r2SCAN+U gives Fe2O3 [Ia-3] a volume of 10.4 Å3/atom. When Fe2O3 (R-3c) is measured, the volume is 10.06 Å³/atom (diffraction).